Computed values

Crystal & Symmetry & Method & Remark & Computed E_gap [eV] & expt. \\
\hline
SrZn5 & Pnma & r²SCAN & - & 0.00 & - \\
Er2O2(CN2) & P-3m1 & HSE06 & 4f levels left out & 5.23 & - \\
cubic Zn3BeTe4 & #215 & G0W0 with spin-orbit coupling & - & 2.88 & - \\
RbMgAlF6 & Imma & r2SCAN+rVV10 & - & 7.54 & - \\
pyrochlore yttrium pyrogermanate & #227 & evGW0 & - & 6.02 & - \\
beta-manganese dioxide & - & HSE06 & - & 2.15 & band gap 0.26 eV (powder) \\
tetragonal LiAlGeTe4 & #82 & HSE06 & - & 1.44 & - \\
trigonal Mg3SeS2 & #164 & r²SCAN & - & 2.68 & - \\
monoclinic Ca2BiMnO6 & #14 & r²SCAN & - & 0.00 & - \\
monazite-type yttrium orthophosphate & - & DD-r2SCANH with spin-orbit coupling & - & 9.38 & YPO4 (I41/amd): optical gap 8.55 eV (powder, 7 K, exciton peak in VUV luminescence excitation spectrum) \\
B1 calcium polonide & - & r²SCAN & - & 1.82 & - \\
monoclinic Zn2Si2AsP3 & #5 & HSE06 & - & 1.88 & - \\